Calculated properties

| Formula | Symmetry | System | Functional | Remark | Result | lab value |
|---|---|---|---|---|---|---|
| PuNi3-type YNi3(01-12) | - | - | r²SCAN | - | vacuum work function 3.7 eV | - |
| La4CoO8 | Cmmm | - | r2SCAN+U | the magnetic order is undecided | magnetic moment 0.1 μB per atom | - |
| ZrNb2C3 | Immm | - | r²SCAN | - | modulus of elasticity in shear 202 GPa; Young's modulus 489 GPa | - |
| ZrPdPb | P63/mmc | - | r2SCANh | - | volume per atom 20 Å³ per atom | - |
| Fe3Ni4Al | I4/mmm | - | r²SCAN | - | modulus of elasticity in shear 84 GPa; Young's modulus 218 GPa | - |
| Fe8Co2Cu(101) | C2/m | - | r²SCAN | - | vacuum work function 4.0 eV | - |
| Th2Zn17-type Sm2Fe15Al2(10-11) | - | - | r²SCAN | - | surface energy γ 1.8 J/m^2 | - |
| NiPtSi2 | P21/m | - | r²SCAN | - | bulk modulus B_0 188 GPa | - |
| NaAu4F5 | I4/m | (332) surface | r2SCAN+rVV10 | perhaps lowered by a distortion | surface energy γ 0.4 J/m^2 | - |
| Ti8AlC4(110) | I4/m | - | r²SCAN | - | vacuum work function 3.4 eV | - |
| Fe3GaAl2(013) | Pmmm | - | r²SCAN | - | vacuum work function 4.5 eV | - |
| SrSeO3 | P21/m | - | r²SCAN | - | modulus of elasticity in shear 30 GPa; Young's modulus 76 GPa | - |
| FeCo3Al2 | P-3m1 | double counting: fixed, bands: pbesol, kelvin: 600 | PBEsol+DMFT at 600 K with a fixed double counting | - | spectral weight on magnetic ions normalised to the total at the poorer edge of the DMFT energy gap, assigned 0 if there is no gap or a broad band sets it 0.00 %; mean persistent Fe moment (DMFT) 2.53 μ_B | - |
| NbFeSi | Pnma | - | r²SCAN | - | modulus of elasticity in shear 106 GPa; Young's modulus 267 GPa | - |
| LiI | P63mc | - | HSE06 | - | calculated smallest direct band-gap energy E_g,dir 5.48 eV | LiI (P63mc): optical gap = 6.12 eV (film, exciton spectrum) |
| Zr3Pd4Sb4 | I-42m | - | r2SCANh | - | volume per atom 23 Å³ per atom | - |